{"compound": "Cu2CdSiSeTe3", "space_group": "Cm", "method": "DFT (PBEsol)", "cell volume per atom [Å3/atom]": 25.9}
{"compound": "LuGa3Al2P6", "space_group": "P3m1", "method": "MACE-MPA-0 (machine-learned potential)", "cell volume per atom [Å3/atom]": 22.0}
{"compound": "In2SSe2", "space_group": "Cm", "method": "SevenNet-0 (machine-learned potential)", "cell volume per atom [Å3/atom]": 30.4}
{"compound": "Al2B3As3Sb2", "space_group": "Imm2", "system": "under an applied pressure of 16 GPa", "method": "HISS", "cell volume per atom [Å3/atom]": 16.4}
{"compound": "KBaAgVSe4", "space_group": "I-4", "method": "DFT (PBEsol)", "cell volume per atom [Å3/atom]": 28.0}
{"compound": "Fe2CoSn", "space_group": "F-43m", "method": "PET-OMat-S (machine-learned potential)", "cell volume per atom [Å3/atom]": 13.3}
{"compound": "CaSeO4", "space_group": "Pmn21", "method": "DFT (r2SCAN)", "cell volume per atom [Å3/atom]": 14.2}
{"compound": "NbRuP", "space_group": "F-43m", "method": "PET-OMat-S+D3(BJ) (machine-learned potential)", "cell volume per atom [Å3/atom]": 16.3}
{"compound": "Sr2CdSn3", "space_group": "Cm", "method": "DFT (r2SCAN)", "cell volume per atom [Å3/atom]": 30.3}
{"compound": "HfRuNiSi2", "space_group": "I-4m2", "method": "vdW-DF-C09", "cell volume per atom [Å3/atom]": 14.3}
{"compound": "RbCrF6", "space_group": "R-3", "method": "MACE-MPA-0 (machine-learned potential)", "remark": "doubtful", "cell volume per atom [Å3/atom]": 19.3}
{"compound": "Zr2Zn2GaSn", "space_group": "P-6m2", "method": "DFT (PBEsol)", "cell volume per atom [Å3/atom]": 17.9}
{"compound": "VTi3C4", "space_group": "I4/mmm", "method": "mBEEF", "cell volume per atom [Å3/atom]": 9.7}
{"compound": "MgAl2Se4", "space_group": "I-42m", "method": "PET-OMAD-S (machine-learned potential)", "cell volume per atom [Å3/atom]": 24.6}
{"compound": "In5NP3As", "space_group": "Imm2", "method": "r²SCAN+D3(BJ)", "cell volume per atom [Å3/atom]": 23.5}
{"compound": "Hf3NbS8", "space_group": "P-3m1", "method": "r²SCAN+rVV10", "cell volume per atom [Å3/atom]": 21.6}
{"compound": "BaSnO3", "space_group": "R-3", "method": "MACE-MPA-0 (machine-learned potential)", "cell volume per atom [Å3/atom]": 16.9, "experiment": "BaSnO3 (Pm-3m): volume 13.87 Å³/atom (diffraction)"}
{"compound": "BaSr2MgSi2O8", "space_group": "P-3m1", "method": "DFT-LDA", "cell volume per atom [Å3/atom]": 12.6}
{"compound": "ilmenite-type magnesium titanium trioxide", "system": "biaxial ε_∥ = +1%, (11-20) plane", "method": "DFT (r2SCAN)", "cell volume per atom [Å3/atom]": 10.4, "experiment": "unstrained MgTiO3 (R-3): volume 10.25 Å³/atom (diffraction)"}
{"compound": "Si2CGe", "space_group": "P-4m2", "system": "-1% uniaxial strain along [100]", "method": "DFT (r2SCAN)", "cell volume per atom [Å3/atom]": 15.0}
{"compound": "L10 CdPt", "method": "DFT (PBEsol)", "cell volume per atom [Å3/atom]": 16.6}
{"compound": "15R-ZnS", "space_group": "R3m", "method": "AM05+U", "cell volume per atom [Å3/atom]": 18.9, "experiment": "volume 19.85 Å³/atom (15-layer polytype, diffraction)"}
{"compound": "AgHS", "space_group": "Aem2", "method": "DFT-LDA", "cell volume per atom [Å3/atom]": 16.7}
{"compound": "Sn3SiGe4", "space_group": "Cm", "system": "+3% uniaxial deformation along [001]", "method": "DFT (PBEsol)", "cell volume per atom [Å3/atom]": 27.2}
{"compound": "CsRbNa2S2", "space_group": "P4mm", "method": "DFT (PBEsol)", "cell volume per atom [Å3/atom]": 28.4}
{"compound": "LaGeN2F", "space_group": "Cmcm", "method": "hybrid DFT (HSE06)", "cell volume per atom [Å3/atom]": 15.8}
{"compound": "Zn6SnO8", "space_group": "Fm-3m", "method": "rigid-ion Morse (force field)", "cell volume per atom [Å3/atom]": 10.2}
{"compound": "InAlP2", "space_group": "P3m1", "system": "biaxial ε_∥ = +3%, (0001) plane", "method": "DFT-LDA", "cell volume per atom [Å3/atom]": 23.2}
{"compound": "RuAgZnSn", "space_group": "F-43m", "method": "r²SCAN+SOC", "cell volume per atom [Å3/atom]": 16.2}
{"compound": "Li2Mg2AsP", "space_group": "P-4m2", "system": "periodic 1/1 multilayer", "method": "DFT-LDA", "cell volume per atom [Å3/atom]": 18.0}
{"compound": "NbWAlCu", "space_group": "Pmm2", "method": "BEEF-vdW", "cell volume per atom [Å3/atom]": 15.6}
{"compound": "KNa2AsS4", "space_group": "I-42m", "method": "hybrid DFT (HSE06)", "cell volume per atom [Å3/atom]": 26.4}